PBE gives a Nb substitutional on Ti (Nb_Ti) in orthorhombic Ti₄GaAl₃ (Pmmm) (1 in 16) a substitution energy of 0.18 eV.
r2SCAN predicts that dhcp Co (P63/mmc) has a magnetic moment of 1.79 μB/atom. Experimentally, Co (phase not stated) has a saturation moment per atom of 1.72 μB (saturation moment).
r2SCAN gives a (001) film of In (about 7 Å thick, with Al for the outermost In) a work function of 3.80 eV.
PBE predicts that the (100) surface of HfNb3N4 (Imm2) (4.5 Å film) has a density of states within about 0.2 eV of the Fermi level of 0.693 states/eV per atom.
MACE-MPA-0 (machine-learned potential) predicts that rhombohedral Sn₂SSe (R3̄m) has a formation energy of -0.42 eV/atom.
SevenNet-l3i5 (machine-learned potential) predicts that a neutral interstitial O atom (Oᵢ) in moissanite-6H (SiC) (48-atom cell, Si-rich) has a formation energy of 0.33 eV.
SevenNet-l3i5 (machine-learned potential) gives rhombohedral ZnSiTe₃ (R3m) (remark: doubtful: it includes the strain energy of another functional's geometry) a formation energy of -0.02 eV/atom.
r2SCAN predicts that the (110) surface of Pb4TeSSe2 (P4mm) (9.2 Å film) has an ionization potential of 4.40 eV.
PBE predicts that the (10-10) surface of TaN (P-62m) (16.6 Å film) has a surface energy of 2.63 J/m2.
rSCAN gives a sheet of HfSSe (P3m1) (3 layers) (remark: doubtful) an electron affinity of 5.11 eV.
PBE gives rhombohedral Sn₃Ge₃N₈ (R3̄m) a theoretical widest gap near the Fermi level of 0.523 eV and a theoretical gap between filled and empty levels of 0.523 eV.
HSE06@PBE predicts that orthorhombic Ga₂PAs (Pmc2₁) has a theoretical smallest direct gap of 1.627 eV. Experimentally, GaP0.5As0.5 (alloy, F-43m) has a smallest direct gap of 2.04 eV (polycrystal, 1e+17 carriers per cm³, 300 K, electroreflectance).
RPBE gives a (110) surface slab of FeAl (about 8 Å thick, with Ti for the outermost Al) a density of states within about 0.2 eV of the Fermi level of 1.083 states/eV per atom, a spin polarisation near the Fermi level of -34.34 % and a largest spin moment on one atom of 1.502 μB.
optB88-vdW predicts that a freestanding sheet of orthorhombic WMoSe₄ (Pmma) (1 layer) has a theoretical band gap of 1.53 eV. As measured, Mo0.5W0.5Se2 (monolayer, P63/mmc) has an optical gap of 1.65 eV (monolayer, 12 K, photoluminescence).
PBEsol predicts that B2 MgAg (Pm-3m) has a density of states within about 0.4 eV of the Fermi level of 0.284 states/eV per atom.
PBEsol predicts that the (112̄0) surface of rhombohedral MgZrN₂ (R3̄m) (4.8 Å film) (remark: doubtful: it includes the strain energy of another functional's geometry) has a surface energy of 3.09 J/m2.
HSE06@PBE predicts that a sheet of MoTe4Br (P-1) (2 layers) has a theoretical band gap of 1.40 eV.
r2SCAN0 gives a Te substitutional on P (Te_P) (next to 3 Li and 6 Mg) in hexagonal MgLiP (P6̄2m) (11.1% Te) (remark: doubtful) a net spin moment of the cell of 0.500 μB and a largest spin moment on one atom of 0.010 μB.
HSE06 gives a freestanding sheet of Zr₂TiSnS₅Se₃ (remark: doubtful: it includes the strain energy of another functional's geometry) an energy of mixing from Zr2Sn2S5Se3 and Zr2Ti2S5Se3 as such sheets of 8.563 meV/atom.
RPBE predicts that cubic Rb₂CdHgF₆ (Fm3̄m) has a bulk modulus of 56 GPa.
optB86b-vdW gives orthorhombic Ag₃Cd (Pnnm) a density of states within about 0.2 eV of the Fermi level of 0.270 states/eV per atom.
PW91 gives cubic HfMnCoNi (F4̄3m) a density of states within about 0.4 eV of the Fermi level of 0.852 states/eV per atom, a spin polarisation near the Fermi level of -16.04 % and a largest spin moment on one atom of 3.199 μB.
SCAN predicts that monoclinic AlInB₂N₄ (Cm) (remark: doubtful: it includes the strain energy of another functional's geometry) has an energy of mixing from AlBN2 and InBN2 in the Cm structure of 24.95 meV/atom.
PBEsol gives the (101̄0) surface of rhombohedral Li₆AgZn (R3̄m) (3.9 Å film) a density of states within about 0.2 eV of the Fermi level of 0.466 states/eV per atom.